Computed values

Crystal & Symmetry & Case & expt. & Method & Remark & Result \\
\hline
As2S3 & P-1 & - & - & rev-vdW-DF2 & - & hole mass (harmonic mean over directions) 1.251 m_e \\
trigonal Fe2Ga2O5 & P-3m1 & - & - & rVV10 & - & volume 11 Å³ per atom \\
trigonal MgHg2Te3 & P-3m1 & - & - & r²SCAN+rVV10 & - & density of states within about 0.2 eV of the Fermi level 0.502 states/eV per atom \\
tetragonal IrS2 & P42/mnm & - & IrS2 (Pnma): formation enthalpy = -133 kJ/mol (298 K) & TM & - & formation energy -0.2 eV per atom \\
tetragonal Sc5Co4Pb & P4/mmm & - & - & vdW-DF-cx & doubtful: it includes the strain energy of another functional's geometry & formation energy -0.4 eV per atom \\
trigonal In4Al2PAs5 & P3m1 & - & - & PBEsol & - & mean electron effective mass 0.03 electron masses \\
NaCu2AsSe4 & P-42m & - & - & AM05 & - & density of states within about 0.2 eV of the Fermi level 0.357 states/eV per atom \\
orthorhombic Ti2ZnGa3 & Cmmm & uniaxial strain ∥ [100]: -1% & - & HSE06 & - & volume 15 Å³ per atom \\
tetragonal TaNbCo2Si4 & P-4m2 & - & - & HSEsol & - & density of states within about 0.2 eV of the Fermi level 0.496 states/eV per atom \\
monoclinic C10H4F3NO2S & P21/c & at 2 gigapascals & - & optB88-vdW & doubtful & mean electron effective mass 7.91 electron masses \\
rhombohedral Co3Pd2 & R-3m & NM calculation & - & PBEsol & - & volume 12 Å³ per atom \\
rhombohedral Bi2Te3 & R-3m & at 2 gigapascals & Bi2Te3 (R-3m) at ambient pressure: volume = 33.87 Å³/atom (diffraction) & MS-B86bl & - & volume 32 Å³ per atom \\
tetragonal Ti2FeAuCo2Al2 & P-4m2 & - & - & SevenNet-l3i5 (machine-learned potential) & not the ground state; doubtful: it relaxed to a cell whose proportions differ from the given one's by over 8% & bulk modulus 146 GPa \\
orthorhombic ordered Ta0.5Nb0.5As & Imm2 & under biaxial strain of +1.2% in the (001) plane & - & vdW-DF2 & - & volume 19 Å³ per atom \\
trigonal Zr2PdAu3Al2 & P3m1 & - & - & r²SCAN+rVV10 & - & volume 18 Å³ per atom \\
monoclinic W2Mo2NbCrC6 & Cm & under biaxial strain of -1.2% in the (001) plane & - & HISS & - & density of states within about 0.4 eV of the Fermi level 0.214 states/eV per atom; energy relative to the unstrained cell 8.109 meV/atom; mean in-plane stress, positive in tension -10.90 GPa \\